wurtzite Al0.67Sc0.33N with La on 12.5% of the cation sites, stress-free, one quasi-random Al26Sc16La6N48 cell / DFT-r2SCAN (remark: not checked against measurements) / lattice constant a: 3.377 Å / lattice constant c: 5.154 Å
polar orthorhombic (Pca21) HfO2 with Al on 3.12% of the cation sites and F on 1.56% of the anion sites, stress-free, one quasi-random Hf31AlO63F cell / DFT (LDA) (remark: not checked against measurements) / lattice constant a: 5.183 Å / lattice constant b: 4.967 Å / lattice constant c: 4.995 Å
perovskite CaTiO3 with 1 Ti replaced by Zr in a supercell of 8 formula units, stress-free, space group P1, pseudocubic axes a ≤ b ≤ c / DFT (LDA) (remark: not checked against measurements) / lattice constant a: 3.782 Å / lattice constant b: 3.797 Å / lattice constant c: 3.801 Å / volume per formula unit: 54.56 Å³ / mean bond angle at the anions that join octahedra: 151.6 degrees / largest deviation of a cell angle from 90°: 1.4 degrees
indium-doped wurtzite Al0.83Sc0.17N (16.7% of cation sites), zero stress, one Al32Sc8In8N48 special quasirandom structure (SQS) / DFT-HSE06 (remark: not checked against measurements) / lattice constant a: 3.245 Å / lattice constant c: 5.141 Å
Sr2TiO4 in the Ruddlesden-Popper structure, (001) thin film, -2% in-plane biaxial strain, I4/mmm, ideal Ruddlesden-Popper setting with a ≤ b / r2SCAN+rVV10 (remark: not checked against measurements) / lattice constant a: 3.798 Å / lattice constant b: 3.798 Å / lattice constant c: 12.726 Å / volume per formula unit: 91.81 Å³ / mean bond angle at the anions that join octahedra: 180.0 degrees
NaCl-type Al0.67Sc0.33N with 8.33% Mg and 8.33% Ti substitution on the cation sublattice, zero stress, one Al24Sc16Ti4Mg4N48 special quasirandom structure (SQS) / DFT (LDA) (remark: not checked against measurements) / lattice constant a: 4.209 Å
dysprosium-doped wurtzite GaN (16.7% of cation sites), zero stress, one Ga40Dy8N48 special quasirandom structure (SQS) / DFT-r2SCAN (remark: not checked against measurements) / lattice constant a: 3.291 Å / lattice constant c: 5.266 Å
vacancy-compensated Lu-doped Pca2₁ Hf0.5Zr0.5O2, Lu on 18.8% of cation sites and vacancies on 4.69% of O sites, zero stress, one Hf13Zr13Lu6O61 special quasirandom structure (SQS) / r2SCAN+rVV10 (remark: not checked against measurements; the polar phase is strongly distorted) / lattice constant a: 5.236 Å / lattice constant b: 5.079 Å / lattice constant c: 5.119 Å
tetragonal Nb5Ge3 / DFT-r2SCAN / lattice constant a: 10.189 Å / lattice constant c: 5.136 Å [measured: a = 10.14, c = 5.15 Å (W5Si3 type)]
NbRh (P4/mmm) / DFT-r2SCAN (remark: the lattice has imaginary phonons at 295 K in one or more functionals) / lattice constant a: 2.850 Å / lattice constant c: 3.849 Å [measured: a = 2.842, c = 3.809 Å (diffraction)]
rock salt AlN with O on 12.5% of the anion sites and compensating vacancies on 4.17% of the cation sites, stress-free, Al46N42O6 cell / DFT (LDA) (remark: not checked against measurements) / lattice constant a: 4.002 Å
scandium-doped wurtzite Zn0.67Mg0.33O (4.17% of the cation sites) with 2.08% compensating cation vacancies, zero stress, one Zn29Mg16Sc2O48 special quasirandom structure (SQS) / r2SCAN+rVV10 (remark: not checked against measurements) / lattice constant a: 3.270 Å / lattice constant c: 5.072 Å